First-principles data

1. BaPSe3 [P21/c], +0.8% [001] uniaxial strain: HSE06@PBE calculated E_gap 3.06 eV
2. vacancy-ordered double perovskite Cs2PtCl6 [Fm-3m], +0.5% uniaxial strain along [111]: DFT-PBEsol (remark: without LO-TO splitting) top zone-centre optical mode 334 cm^-1 [experiment: unstrained Cs2PtCl6 (Fm-3m): highest zone-centre phonon = 338.9 cm⁻¹ (low-temperature Raman)]
3. HfNbO4 [Pc]: rSCAN (remark: doubtful: it includes the strain energy of another functional's geometry) enthalpy of formation -3.29 eV atom⁻¹
4. CuNi2Co [P4mm], -2% equibiaxial strain in (001): DFT (LDA) density of states within about 0.2 eV of the Fermi energy 1.161 states/eV per atom, ⟨v_F⟩ 2.507 10⁵ m/s, spin polarisation in the vicinity of the Fermi level -61.32 %, highest spin moment of any atom 1.622 μ_B
5. SnZnAs2 [I-42d], lattice fixed to that of ZnSnSb2: DFT-PBEsol softest optical mode frequency at q = 0 (negative if unstable) 66.78 cm^-1
6. HfW3S4Se4 [P-6m2]: DFT-PBEsol density of states within about 0.4 eV of the Fermi energy 0.172 states/eV per atom
7. β-PtO2 [Pnnm], +1.2% biaxial strain in the (001) plane: DFT-PBE softest optical mode frequency at q = 0 (negative if unstable) 166.9 cm^-1
8. PbZnSTe [P4/mmm]: DFT-PBEsol volume 24.8 Å³ per atom